Calculated properties

## AlPt (space group P4/nmm)
DFT-LDA results
average volume per atom: 14.3 Å3/atom

## KAg2VO4 (space group I-42m)
r2SCAN meta-GGA results
average volume per atom: 15.2 Å3/atom

## B$_2$NP (space group I$\bar{4}$2d)
r2SCAN meta-GGA results
hole effective mass (harmonic mean over directions): 0.824 mₑ

## CaO
HSE06 hybrid DFT results
theoretical band gap: 5.32 eV
observed: band gap = 6.9 eV (rocksalt)

## Mg3Pd2PtGa3 (space group P-62m)
OFR2 results
theoretical band gap: 0.00 eV

## HgCd$_4$S$_4$Te (space group I$\bar{4}$m2)
AM05+U results
theoretical band gap: 0.27 eV

## Nb2Ta (space group C2/m), +1% uniaxial strain along [100]
MACE-MPA-0 (machine-learned potential) results
remark: without LO-TO splitting
highest-frequency Γ mode without LO–TO splitting: 180 1/cm

## Hg$_3$Se$_2$Te (space group P3m1)
PET-OMat-S (machine-learned potential) results
average volume per atom: 32.8 Å3/atom

## TiHfN$_2$S (space group I4mm), -0.5% (001) biaxial strain
DFT-LDA results
theoretical band gap: 0.54 eV

## Sn$_2$ScLiO$_6$ (space group R3), uniaxial [0001] strain of +2.4%
PET-OMat-S (machine-learned potential) results
lowest ω$_{opt}$(Γ) (< 0 if imaginary): 136.8 1/cm

## GaPd$_2$Y (space group Fm$\bar{3}$m)
HSE06 hybrid DFT results
theoretical band gap: 0.00 eV

## CdLiCsO$_2$ (space group C2/m)
r2SCAN+rVV10 results
m$_e$*: 0.36 mₑ

## ScLaO$_3$ (space group Imma)
DD-RSH-CAM results
theoretical band gap: 6.71 eV
observed: ScLaO3 (Pnma): band gap = 6.0 eV (onset of optical conductivity)

## Mn$_3$PtB$_2$ (space group Fmm2)
HSE06 hybrid DFT results
magnetic moment: 1.94 μB per atom

## NbLu$_2$LiO$_6$ (space group R3)
DFT (PBEsol) results
remark: without LO-TO splitting
highest-frequency Γ mode without LO–TO splitting: 710 1/cm

## Sn$_3$GeS$_2$Se$_6$ (space group P3m1), +1.6% (0001) biaxial strain
rVV10 results
strain-induced change in total energy: 3.508 meV/atom
direction-averaged in-plane stress σ$_{ip}$ (positive for tension): 1.146 GPa

## Hf$_2$Ba$_3$O$_7$ (space group I4/mmm)
MGGAC results
theoretical band gap: 4.32 eV

## AgRaSF (space group P4/nmm)
LDA+SOC results
remark: doubtful: it includes the strain energy of another functional's geometry
ΔE$_f$: -2.09 eV/atom

## Ca3AsIBr2 (space group P4/mmm)
r2SCAN meta-GGA results
lowest ω$_{opt}$(Γ) (< 0 if imaginary): 16.56 1/cm
average electronic part of the relative permittivity: 4.787
zero-frequency electronic refractive index (directional average): 2.188

## AlRu$_2$Si (space group Fm$\bar{3}$m)
r2SCAN meta-GGA results
average volume per atom: 12.6 Å3/atom

## AgAuF$_6$ (space group R$\bar{3}$)
DFT-LDA results
ΔE$_f$: -1.23 eV/atom

## KNaGa2Si2 (space group P4mm), on the lattice of KNaAl2Si2
DFT (PBEsol) results
remark: doubtful
electronic DOS in a window of about ±0.2 eV centered on the Fermi energy: 0.140 states/eV per atom

## MgSe$_2$ (space group R$\bar{3}$m)
AM05 results
lowest ω$_{opt}$(Γ) (< 0 if imaginary): 85.11 1/cm

## Gd$_4$O$_4$SeS (space group C2/m)
DFT (PBEsol) results
average volume per atom: 17.1 Å3/atom